DFT results

When Pb2HfRuO6 (I4mm) is calculated with AM05, the DOS within ~0.2 eV of EF is 0.325 states/eV per atom, the spin polarization around the Fermi energy is -70.79 % and the maximum atom-resolved spin moment is 1.375 μ_B.

We ran LDA on SrMnCoAs2 (I-4m2) (-0.8% biaxial strain in the (001) plane) and found that its DOS within ~0.2 eV of EF is 0.836 states/eV per atom, its spin polarization around the Fermi energy is -40.36 % and its maximum atom-resolved spin moment is 1.442 μ_B.

When sinoite (disilicon dinitride oxide) (-1% strain applied along the [100] axis) is calculated with PET-OMat-S (machine-learned potential), the E_strained − E_unstrained is 1.128 meV atom⁻¹ and the uniaxial stress (tension positive) is -2.898 GPa.

When germanium(II) selenide (GeSe) (P6_3mc) is calculated with LDA, the average volume per atom is 26.7 A^3/atom. In experiments on GeSe (Pnma), the volume is 22.91 Å³/atom (diffraction).

We ran GGA-PBE on dialuminum tritelluride (Al2Te3) (R3) (+4.5% shear deformation between [1-100] and [0001]) and found that its theoretical smallest direct gap is 0.600 eV. Experiment gives unstrained Al2Te3 (hexagonal, P63mc) a band gap of 2.2 eV.

When LiVSe2 (R-3m) is calculated with GGA-PBE, the Fermi-level density of states is 1.471 states/eV per atom, the Fermi-surface average of vF is 0.839 10⁵ m/s, the spin polarization around the Fermi energy is 100 % and the maximum atom-resolved spin moment is 1.815 μ_B.

When CsSe2O6 (Fd-3m) is calculated with r2SCAN+D4, the bulk modulus K is 136 GPa.

When Al2GaAs3 (Imm2) is calculated with r²SCAN, the heat of formation is -0.57 eV atom⁻¹.

When CrNi3 (R-3m) (under biaxial strain of -3.6% in the (0001) plane, other dimensions fixed) is calculated with MEAM (force field), the E_strained − E_unstrained is 46.27 meV atom⁻¹ and the mean in-plane normal stress in the tension-positive convention is -20.59 GPa.

We ran r²SCAN on CrFeAlSb (P2_1) (+2% strain applied along the [001] axis) and found that its magnetization M is 1.13 μB per atom.

When Li4Fe3WO8 (R-3m) is calculated with PBE+U, the heat of formation is -2.01 eV atom⁻¹.

When ordered Sn0.5Si0.5O2 (Imm2) is calculated with r²SCAN, the average electron effective mass is 0.71 m₀.